Within revTPSS, HfMn2P2 in I4/mmm (remark: doubtful: it includes the strain energy of another functional's geometry) is found to have a formation energy of -0.86 eV per atom.
Ag3Pt in Pm-3m was studied in PET-MAD-S 1.6 (machine-learned potential), where its volume equals 16.7 Å³ per atom.
Within AM05, molybdenum monoboride in No. 141 (remark: doubtful: it includes the strain energy of another functional's geometry) is found to have a formation energy of -0.59 eV per atom. Measurements on MoB (I41/amd) find a formation enthalpy of -104 kJ/mol (at 298 K).
Within rev-vdW-DF2, Ta₂SnMoS₆Se₂ in No. 6 ((2+2) SL) is found to have a density of states within about 0.4 eV of the Fermi level of 0.459 states/eV per atom.